compound	symmetry	system	functional	atomic volume [Å^3/atom]	experiment
Ca3GeO	Imma	+2.25% uniaxial strain along [010]	MACE-MPA-0 (machine-learned potential)	22	unstrained Ca3GeO (Pm-3m): volume 21.14 Å³/atom (diffraction)
Au3Ni4Si	P4/mmm, no. 123	pressurized to 9 GPa	GAM	13	-
Co2NiPd	P21/m	-	r2SCAN	12	-
BiNbO4	Cmc21, no. 36	+2% strain applied along the [010] axis	r2SCAN	14	unstrained BiNbO4 (P-1): volume 13.55 Å³/atom (diffraction)